Calculated properties

BaAg₂TiSe₄ in I222, no. 23, (010) slab, 3.7 Å thin film; PBE; E_vac − E_CBM: 4.15 eV
SnPbSi₄C₅Ge in Cm, no. 8; PET-OMAD-S (machine-learned potential); ΔEf: 0.49 eV/atom
TaMoSe₄ in Cm, no. 8; rev-vdW-DF2; electronic DOS in a window of about ±0.2 eV centered on the Fermi energy: 0.590 states/eV per atom
tetragonal silver gallium sulfide, (110) slab, 8.2 Å thin film; PBE0@PBE; calculated bandgap energy: 3.38 eV; vs experiment: bulk AgGaS2 (I-42d): band gap = 2.73 eV (direct)
t-zirconia, (100) slab, 9.0 Å thin film; HSE06@PBE; E_vac − E_CBM: 1.37 eV; vs experiment: ZrO2 (phase not stated): electron affinity = 2.07 eV
KMgH3 in Pm-3m, neutral H vacancy, 40-atom cell, from the pure elements; PBE+D3 (remark: doubtful); defect formation energy: 1.79 eV
Cu₂SnBi in P6̄m2, no. 187, neutral Bi-on-Sn antisite, 32-site supercell; PBEsol; electronic DOS in a window of about ±0.4 eV centered on the Fermi energy: 0.366 states/eV per atom
Li₅Al₄ in P3̄m1, no. 164, (101̄0) slab, 3.8 Å thin film; PBEsol; mean nearest-neighbor separation: 2.667 Å; slab thickness between the outermost nuclei: 3.838 Å; shortest interatomic distance: 2.634 Å
hafnium germanate in Cmmm, no. 65, N-for-O substitution (next to 1 Ge and 2 Hf), 25% N substitution; PBEsol; total spin magnetic moment of the cell: 1 μ_B; maximum local spin moment: 0.777 μ_B
FeW3 in Fm-3m, (110) surface, 4.4 Å film; PBEsol; net spin moment: 0.33 μ_B/atom
LiCrSSe in R3m, no. 160; PBE; volume: 17.3 A^3/atom
W₃GeSi₅ in Cm, no. 8, neutral O interstitial defect, 27-site supercell; PBEsol; electronic DOS in a window of about ±0.4 eV centered on the Fermi energy: 0.193 states/eV per atom
La₂TeI₂ in R3̄m, no. 166, nanosheet, 2-layer slab; r2SCAN+D3(BJ); electronic DOS in a window of about ±0.2 eV centered on the Fermi energy: 0.456 states/eV per atom
Cd₂HgSeTe₂ in P3m1, no. 156; PET-OMat-S+D3(BJ) (machine-learned potential); volume: 32.9 A^3/atom
ZnAg₃ in P6₃/mmc, no. 194, (0001) slab, 4.6 Å thin film; r2SCAN (remark: doubtful); WF: 4.34 eV
corundum-type In2O3 in R-3c, (10-11) surface, 6.9 Å film; HSE06@PBE; calculated bandgap energy: 2.86 eV; vs experiment: bulk In2O3 (corundum (α), R-3c): optical gap = 3.7 eV
Ru₃Rh in P6̄m2, no. 187, Au-for-Ru substitution (next to 12 Ru), 3.7% Au doping, -0.5% biaxial strain in the (0001) plane; PBE; a: 2.709 Å; lattice parameter c: 8.692 Å; mean dopant–neighbour distance over the 12 closest atoms: 2.723 Å; relative change in volume per atom: 0.437 %
diamond-cubic Ge in Fd-3m, (111) surface, 13.3 Å film, hydrogen-capped; r2SCAN; ionisation energy: 4.58 eV
zinc-blende gallium antimonide in F4̄3m, no. 216; LDA; volume: 27.8 A^3/atom
BaBrI, nanosheet; PBEsol (remark: doubtful); ionisation energy: 7.15 eV
Pt₆STe₅ in Cm, no. 8; PET-MAD-S 1.6 (machine-learned potential); ΔEf: -0.37 eV/atom
arsenic triselenide in C2/m, no. 12; LDA; calculated bandgap energy: 0.46 eV; vs experiment: As2Se3 (amorphous): optical gap = 1.76 eV (Tauc plot)
Fe₂PtCo in Pmmm, no. 47, (110) slab, 8.5 Å thin film; PBEsol; calculated bandgap energy: 0.00 eV
GaAlO3 in R-3, (11-20) surface, 7.4 Å film; PBEsol; calculated smallest direct gap: 2.126 eV; vs experiment: GaAlO3 (alloy, R-3c): band gap = 6.45 eV (film, XPS energy-loss onset)